DFT results

Formula, Space group, Case, Functional, Volume [Å³/atom], expt.
In2GaAlS6, P-6m2, at 1.5 GPa, DFT (PBE), 21, -
HfSnO4, Cmmm, -, DFT (PBE), 13, -
Sc2GeSiO7, C2/m, C2/m order with 0% unlike pairs, DFT (PBEsol), 12, -
Ba3SnTi2O9, Cmmm, -, MACE-MPA-0 (machine-learned potential), 14, -
Sr2RhO4, I4/mmm, -, SevenNet-l3i5 (machine-learned potential), 14, -
HgIn, R-3m, -, DFT (PBE), 27, volume = 24.25 Å³/atom (diffraction)
ZrGeO4, I41/a, +2.25% uniaxial strain along [001], rigid-ion Morse (force field), 11, unstrained ZrGeO4 (I41/a): volume = 10.41 Å³/atom (diffraction)
YInFe2O6, R32, -, SevenNet-0 (machine-learned potential), 12, -
CdZnTe2, P3m1, -, DFT-LDA, 30, -
Ta4MoC5, R-3m, -, DFT (PBEsol), 11, -
WPt, Pmma, -3% biaxial strain in the (100) plane, CHGNet 0.3.0 (machine-learned potential), 15, -
RbCd2AsSe, I-4m2, -, r2SCAN meta-GGA, 34, -